Within Stillinger-Weber (force field), 10H-ZnS (uniaxial strain ε = -1.5% along [11-20]) is found to have an energy relative to the unstrained cell of 0.989 meV/atom and a uniaxial stress, positive in tension of -1.162 GPa.
Within r2SCAN, orthorhombic ordered Mg0.4Hg0.6O (Imm2) (remark: doubtful) is found to have a hole mass (harmonic mean over directions) of 2.332 m_e.
PtLiSb3 (I4mm) (on the lattice of PtZnSb3) was studied in LDA, where its density of states within about 0.2 eV of the Fermi level equals 0.528 states/eV per atom.
Within PET-MAD-S 1.6 (machine-learned potential), hexagonal HgTe (P6_3mc) is found to have a lowest optical phonon at the zone centre (negative if imaginary) of 15.00 cm⁻¹.
Within HSE06, rhombohedral CuCrS2 (R3m) (biaxial ε_∥ = +1%, (0001) plane) is found to have a net magnetic moment of 0.75 μB/atom.
MnFe2 (P-3m1) (-0.75% biaxial strain in the (0001) plane) was studied in PBE, where its lattice constant a equals 3.982 Å, its lattice constant c equals 2.440 Å, its density equals 8.260 g/cm³, its mean distance to the nearest neighbour equals 2.437 Å, its shortest distance from Mn to its first shell of neighbours equals 2.440 Å and its longest distance from Mn to its first shell of neighbours equals 2.440 Å.
Within PBEsol, monoclinic LiFeS2 (C2/m) (+3% biaxial (001) strain at constant perpendicular cell length) is found to have a largest spin moment on one atom of 0.977 μB and a mean in-plane stress, positive in tension of 6.674 GPa.
orthorhombic Cu2GaAlO4 (Pnnm) was studied in PBEsol, where its mean electron effective mass equals 0.56 m_e.
tetragonal CsAg2In2As3 (P-4m2) (biaxial ε_∥ = +1.5%, (001) plane) was studied in PBE, where its calculated band gap equals 0.00 eV.
Within PET-OMat-S+D3(BJ) (machine-learned potential), tetragonal Hg2ZnTe3 (I-4m2) is found to have a formation energy of -0.17 eV/atom.
trigonal LiCuCl2 (P3m1) was studied in PBE, where its lattice constant a equals 3.877 Å, its lattice constant c equals 6.271 Å, its density equals 2.876 g/cm³ and its mean distance to the nearest neighbour equals 2.356 Å.
berlinite (AlPO4) (uniaxial strain ε = -1.5% along [11-20]) was studied in PET-OMat-S (machine-learned potential), where its volume equals 13.6 Å³/atom. When unstrained AlPO4 (P3221) is measured, the volume is 12.88 Å³/atom (298 K, diffraction).
monoclinic Pb4Cd4S7Se (Cm) (uniaxial strain ε = +1.2% along [001]) was studied in PBEsol, where its calculated smallest direct gap equals 1.629 eV.
Within PBEsol, an isolated sheet of GeP (isotropic in-plane strain of +2.25%) is found to have an electron affinity of 4.33 eV.
AgCuO (Cmme) (+3.6% uniaxial strain along [001]) was studied in HSE06, where its calculated band gap equals 1.48 eV.
Within PBE, trigonal Al2GaNP2 (P3m1) is found to have a volume of 17.7 Å³/atom.
InGaP2 (P3m1) (-4.5% biaxial strain in the (0001) plane) was studied in MACE-MPA-0+D3(BJ) (machine-learned potential) (remark: without LO-TO splitting), where its highest zone-center phonon frequency equals 385 cm-1. In experiments on unstrained InGaP2 (alloy, F-43m), the highest zone-centre phonon is 372 cm⁻¹ (infrared transmission).
Within LAK, tetragonal Ba3RuTi2O9 (P4/mmm) (remark: doubtful) is found to have a net magnetic moment of 0.14 μB/atom.
trigonal HfZrTiN3 (P3m1) (+3% biaxial (0001) strain at constant perpendicular cell length) was studied in revPBE (remark: doubtful: the k-mesh, or the interpolation on it, may be too coarse), where its density of states within about 0.2 eV of the Fermi level equals 0.373 states/eV per atom.
Co6ZrVGe5 (P-6m2) was studied in PET-OMat-S (machine-learned potential), where its formation energy equals -0.30 eV/atom.
tetragonal YScGaN3 (I4mm) was studied in PBE, where its volume equals 12.4 Å³/atom.
Within PET-OMat-S (machine-learned potential), cubic Ni2MnTl (Fm-3m) is found to have a lowest optical phonon at the zone centre (negative if imaginary) of 133.5 cm⁻¹.
Within GFN1-xTB (tight binding), tetragonal ordered Zr0.25Ti0.75O2 (P-4m2) (uniaxial strain ε = +1.5% along [001]) is found to have an energy relative to the unstrained cell of 0.448 meV/atom and a uniaxial stress, positive in tension of 0.866 GPa.
tetragonal ThOs2Si2 (I4/mmm) (uniaxial strain ε = +3% along [001]) was studied in SevenNet-0 (machine-learned potential), where its lowest optical phonon at the zone centre (negative if imaginary) equals 53.16 cm⁻¹.